MAB phase manganese aluminum boride; r2SCAN; maximum local magnetic moment: 2.39 μ_B; μ0M: 0.00 T; unsigned degree of spin polarisation at EF: 0.00 %; min(E_non-FM) − EFM: -126 meV per magnetic atom [experiment: ordered moment = 0.71 μB (for Mn, 1.6 K, neutron powder diffraction)]